Simulation summary

Formula	Space group	System	Theory	Result	measured
TaSiC2	P-6m2	-	PBEsol	formation energy per atom 0.30 eV/atom	-
InAlN2	R3m	+1% biaxial strain in the (0001) plane	PET-MAD-S 1.6 (machine-learned potential)	strain energy 2.864 meV/atom; half-trace of the in-plane stress tensor (compression negative) 3.499 GPa	-
AlBN2	R3m	-1.5% biaxial strain in the (0001) plane	PET-OMat-S (machine-learned potential)	strain energy 7.436 meV/atom; half-trace of the in-plane stress tensor (compression negative) -9.695 GPa	-
Nb	-	at 6 GPa	PET-OMAD-S (machine-learned potential)	average volume per atom 16.9 Å3/atom	Nb (Im-3m) at ambient pressure: volume = 18.07 Å³/atom (diffraction)